DFT results

Fe2Co2Ge, (0001) film, about 12 Å thick (on the ordered crystal's own axes), with Ni for the outermost Fe
functional: HSE06 hybrid DFT
net magnetic moment: 1.6 μB/atom

intermetallic FeCo3Ni3 (P63/m), (10-10) face, 11.3 Å slab
functional: DFT (PBEsol)
net magnetic moment: 1.4 μB/atom

tantalum chromium sulfide (TaCr2S6) (P-31m)
functional: SCAN+rVV10
net magnetic moment: 0.6 μB/atom

Co2TmB2C (I4/mmm)
functional: DFT (PBEsol)
net magnetic moment: 0.4 μB/atom
experiment: Co2TmB2C (phase not stated): saturation moment per atom = 0.75 μB (0.65 K, at 15 T)

hafnium molybdenum oxide (Hf2MoO6) (C2/m)
functional: HSE06 hybrid DFT
net magnetic moment: 0.2 μB/atom

Eu2PBr (R-3m)
functional: r2SCAN meta-GGA
net magnetic moment: 3.5 μB/atom

intermetallic CoPd3Ni4 (I4/mmm), (100) face, 7.4 Å slab
functional: DFT (PBEsol)
net magnetic moment: 0.7 μB/atom

BaCo2F6 (P-31m), (11-20) surface, 10.6 Å film
functional: HSE06 hybrid DFT
net magnetic moment: 0.7 μB/atom

dysprosium titanium germanide (DyTiGe), (001)-cut slab, thickness ≈ 8 Å, Sc substituted for the outermost Dy
functional: HSEsol
net magnetic moment: 0.3 μB/atom

intermetallic Zr2FePd (P4/mmm)
functional: v2-sregTM
net magnetic moment: 0.2 μB/atom

intermetallic GdPdCd (P-62m)
functional: HSE06 hybrid DFT
net magnetic moment: 2.5 μB/atom
experiment: net moment = 2.43 μB/atom (give or take 0.1, in a field of 5 T, at 4.2 K, by magnetisation measurements)

intermetallic Hf2FeCu (P4/mmm), (110) face, 4.4 Å slab
functional: r2SCAN meta-GGA
net magnetic moment: 0.0 μB/atom

intermetallic IrRh4, (110)-cut slab, ~8 Å slab cut parallel to {210} of the cubic parent structure, with Co occupying the outermost Rh sites
functional: DFT (PBEsol)
net magnetic moment: 0.4 μB/atom

BaRhTeO6, (11-20) film, about 8 Å thick (on the ordered crystal's own axes), with Se for the outermost O
functional: HSE06 hybrid DFT
net magnetic moment: 0.0 μB/atom

KNaSmTaO5 (P4/nmm)
functional: DFT (PBEsol)
net magnetic moment: 0.6 μB/atom

intermetallic UCoAl (P-62m), (10-10) face, 5.6 Å slab
functional: DFT (PBEsol)
remark: doubtful
net magnetic moment: 0.6 μB/atom